Simulation summary

Crystal	Space group	System	Functional	Remark	Result	measured
Mo₂SrN₃	C2/m	-	r²SCAN+rVV10	-	calculated density 7.12 g/cm3; atomisation energy per atom 5.50 eV per atom; DOS at the Fermi level 0.343 per eV per atom	-
ordered Hf₀.₅Ti₀.₅O₂	Cmm2	-	r2SCAN	-	calculated density 6.94 g/cm3; signed distance to the hull of all other phases (positive above) 57 meV per atom; atomisation energy per atom 7.25 eV per atom	Hf0.5Ti0.5O2 (Pbcn): density = 7.21 g/cm³
Cu on Ga in FER-type silica with 0 Ge	-	-	our DFT code (PBE-D4)	-	N₂ binding strength 91.7 kJ mol⁻¹; CO₂ binding strength 46.5 kJ mol⁻¹; calculated density 1.95 g/cm3; maximum diameter of a sphere that can diffuse through 3.8 Å	-
RuBaGe₃(001) slab	I4mm	-	r2SCAN	-	E_surf 0.93 J m-2	-
as-grown diamond (C) with 10^19.65 cm⁻³ B doping (growth temperature 1700 °C)	-	-	VASP (PBEsol)	an upper limit	common logarithm of the compensating charge per cubic centimetre 12	-
W₃Lu₂O₁₂	R3̄c	-	r2SCAN	-	E_form -2.83 eV per atom	-
NiHfF8	C2/m	-	r²SCAN+rVV10	-	calculated density 5.40 g/cm3; signed distance to the hull of all other phases (positive above) 143 meV per atom; atomisation energy per atom 4.59 eV per atom	-
ThCu2P2	P-3m1	(01-12) surface	r²SCAN+rVV10	-	E_surf 1.01 J m-2	-
Rh-on-Ru(0001) slab (strain +1.5%, temperature 180 °C)	-	-	VASP (RPBE)	-	d-band centroid -1.83 eV; lowest energy of exchange with the subsurface layer 0.40 eV; CO adsorption energy E_ads -1.39 eV; fractional surface coverage (θ) of CO 0.32 ML	-
crystal of SnO with sodium doping of 10^18.5 per cm³, thermally annealed at 250 °C following 300 °C growth at anion share 1 under hydrogen at 10^−2 bar	-	-	our DFT code (r²SCAN)	hydrogen from H2 or its compound with the anion, whichever gives it the lower chemical potential; an upper limit	common logarithm of the compensating charge per cubic centimetre 12	-
4H-SiC crystal grown at 1900 °C (anion share 1) with Al incorporated at 10^20.28 cm⁻³	-	-	our DFT code (r²SCAN)	-	log10 of the free hole concentration p in cm⁻³ 20.01; acceptor binding energy 0.160 eV; log₁₀ of the solubility C_sol in cm⁻³ 20.37; supersaturation (μ − μ_sat) -0.0937 eV	-
SnS with K impurities at 10^19.1 cm⁻³, grown at 400 °C under conditions corresponding to 1 on a scale from anion-poor (0) to anion-rich (1)	-	-	our DFT code (r²SCAN)	-	log10 of the free hole concentration p in cm⁻³ 19.81; acceptor binding energy 0.00141 eV; common logarithm of the compensating charge per cubic centimetre 12.39; supersaturation (μ − μ_sat) 0.0497 eV	-
ScCuSe₂	P3m1	Hᵢ defect	r²SCAN, against HSE06's band edges	-	donor level below the CBM 0.87 eV; Hi acceptor level above the VBM 0.70 eV; deepest defect level measured from the nearest band edge 0.70 eV	-
Sn₂Hf₂N	P3̄m1	-	r2SCAN	-	volume 20.2 A^3/atom	-
MgLiPO₄	Cmcm	-	HSE06 with spin-orbit coupling	-	ΔEg (smallest vertical gap minus band gap, HSE06 with SOC) 0.24 eV; HSE06 energy gap without minus with spin-orbit interaction 0.00 eV	-
Ta₃N₅	Cmcm	compare: mixture	LDA against the same mixture	-	LDA energy relative to the mixture of competing phases 17 meV per atom	-
lithium–oxygen complex in a film of Ga₁₈In₁₈N₃₆ of thickness 400 nm and dopant density 3×10¹⁷ cm⁻³	-	-	HSE06 multiphonon and radiative capture in SRH statistics	-	decimal logarithm of the non-radiative Shockley–Read–Hall lifetime -9.58 s	-
ZrAu5Al2	P4/mmm	-	r2SCAN	-	volume 17.4 A^3/atom	-
As in Si(001) at −4% strain under H at Δμ = −0.2 eV	-	-	our DFT code (LDA)	-	surface energy (E_surf) 0.460 J m-2; chemical potential Δμ at clearing -1.00 eV; mean surface stress ⟨f⟩ 1.05 N/m; phase-boundary distance 0.028 eV; ΔE (segregation) -0.523 eV	-
FeTaP	Pnma	-	r2SCAN	-	E_form -0.73 eV per atom	-
SnIn₃Br₅(011) slab	P1̄	-	r²SCAN+rVV10	-	E_surf 0.20 J m-2	-
1T-GeI₂	-	-	r²SCAN+D4	-	theoretical minimum direct energy gap 2.29 eV	band gap = 2.59 eV (optical measurement)
Cs₃H₂F₄I	Amm2	-	r2SCAN	-	volume 24.3 A^3/atom	-
MoS2: monolayer MoS2 with 2 Mo and 1 Pd added, structure ae7bed	-	-	our DFT code (PBEsol)	-	energy relative to the starting structure -2.63 eV	-